Simulation summary

HSE06 gives monoclinic ZrSe3 in No. 11 a computed bandgap energy of 1.1 eV. As measured, ZrSe3 (P21/m) has a band gap of 1.1 eV (single crystal, 295 K, optical absorption).
r2SCAN+rVV10 predicts that Pd3Bi2Se2 in C2/m has a computed bandgap energy of 0.0 eV. Experimentally, it has a band gap of 0 eV (a metal, no gap).